r²SCAN+D3(BJ) gives hexachlorobenzene (C6Cl6) a volume of 18.9 Å³ per atom. PBEsol gives Cd2GeS4 (I-42m) a volume of 24.4 Å³ per atom. PBEsol predicts that cubic ScPb2TaO6 (at 6 GPa) has a volume of 12.9 Å³ per atom. PBEsol gives Mn2Fe3Al (P4/mmm) a density of 7.653 g/cm³, a mean distance to the nearest neighbour of 2.404 Å, a lattice constant a of 2.795 Å, a lattice constant c of 8.453 Å and a mean distance from the Mn site to its 14 nearest neighbours of 2.574 Å. r2SCAN predicts that MgLaNi (C2/m) (at 2 GPa) has a density of states within about 0.2 eV of the Fermi level of 0.667 states/eV per atom. r2SCAN predicts that Cs2MnF6 (P-3m1) has a largest spin moment on one atom of 2.782 μB and a median energy of the optical transitions of 12.23 eV. TASK predicts that AlGaS2Te (P4_3) (remark: doubtful) has a mean electron mass of 1.04 electron masses. r2SCAN predicts that RePd6Au2 (C2/m) (ε_biax = +1% in the (010) plane) has a volume of 15.4 Å³ per atom. optPBE-vdW predicts that HgF (I4/mmm) (at 1 GPa) has a volume of 19.2 Å³ per atom. As measured, HgF (I4/mmm) at ambient pressure has a volume of 18.25 Å³/atom (diffraction). WC gives Hf4ZrMn5 (P4/mmm) (non-spin-polarized) (remark: doubtful: it includes the strain energy of another functional's geometry) an energy relative to the ferromagnetic start of 10.32 meV per Mn atom. TPSS gives CoB (Pnma) (ε_biax = +1.5% in the (100) plane) a density of states within about 0.2 eV of the Fermi level of 0.185 states/eV per atom. PBEsol gives Sr3MnN3 (P6_3/m) (ε_biax = +1% in the (0001) plane) (remark: doubtful) a spin polarisation near the Fermi level of 54.73 %. HSE06 predicts that AuCuF6 (R-3) (remark: doubtful) has a theoretical band gap of 0.41 eV. MACE-MPA-0 (machine-learned potential) predicts that RuNiCo6 (Pmm2) has an energy of formation of 0.07 eV per atom. HSE06 predicts that CsIF2 (R-3m) has a volume of 34.0 Å³ per atom. LDA predicts that Ga5Al2Sb7 (I-4m2) (remark: doubtful: it includes the strain energy of another functional's geometry) has an energy of formation of -0.13 eV per atom.